Computed values

Compound	Space group	System	Theory	Volume per atom [Å³ per atom]	experimental value
PrPdSn	Pnma, No. 62	-	DFT (r2SCAN)	23.9	volume 23.26 Å³/atom (diffraction)
Lu2Ni2GaGe3	Immm, No. 71	-	DFT (r2SCAN)	16.8	-
Cu2In2Se3S	C2, No. 5	-	HSE06+D3	22.9	-
LiAg16Cu7P8S32	I-4, No. 82	-	DFT (r2SCAN)	20.0	-
SrCu2O4	I41/a	-	DFT (r2SCAN)	12.0	-
L12 NiPt3	Pm-3m	-	DFT (r2SCAN)	14.3	-
In2Te2S3	Cm, No. 8	no spin	DFT (r2SCAN)	29.1	-
calcium ferrite-type CaAl2O4	-	-	DFT (r2SCAN)	9.4	CaAl2O4 (P21/c): volume 12.73 Å³/atom (diffraction)
SrSn3Se4	R3m, No. 160	-	r2SCAN+rVV10	28.5	-
Si16TeS31	C2, No. 5	-	B3LYP	24.4	-
ZnSbI	Cmcm, No. 63	-	rev-vdW-DF2	34.3	-
Ti4TaIr3	Im-3m, No. 229	-	DFT (r2SCAN)	15.2	-
La5MgIn3	P6_3/mcm, No. 193	-	DFT (r2SCAN)	32.2	-
MnTe8S6O29(SO3)	P1, No. 1	-	DFT (r2SCAN)	15.3	-
LiSrP	P63/mmc	-	DFT (r2SCAN)	22.2	-
NbTeSe	R3m, No. 160	-	r2SCAN+D4	25.2	-
cubic gallium phosphide	-	-	DFT (r2SCAN)	20.3	volume 20.24 Å³/atom (diffraction)
PmIr2P2	P4/nmm, No. 129	-	DFT (r2SCAN)	16.5	-
A15 Mo3Ge	-	-	DFT (r2SCAN)	15.0	-
Sc5GeAs2	Pnma, No. 62	no spin	r2SCAN+rVV10	19.9	-
Nd2FeCo17Si8	Fmmm	-	DFT (r2SCAN)	12.4	-
Hf3MoCu2	Cmmm, No. 65	-	DFT (r2SCAN)	17.2	-
AgIn3Sb2Te2	Cmm2, No. 35	-	r2SCAN+rVV10	34.1	-
Y2Zr2N3	C2/m, No. 12	-	DFT (r2SCAN)	15.5	-
CaTi2SnO6	Amm2	-	DFT (r2SCAN)	12.8	-
CsDyMgTe3	Cmcm, No. 63	-	r2SCAN+rVV10	36.9	-
MoBe8Sn4Si3As16	I-4, No. 82	-	DFT (r2SCAN)	20.8	-
GaSbTe2	R3m	-	r2SCAN+rVV10	31.1	-
TiBe3Cd4Sn8P16	I-4, No. 82	-	DFT (r2SCAN)	23.2	-
PuNi2Ga	Pmma, No. 51	-	r2SCAN+rVV10	15.9	-
joséite-A (Bi4TeS2)	-	-	r2SCAN+D4	30.6	-
TmAuW2O8	P2/c, No. 13	-	hybrid DFT (HSE06)	13.3	-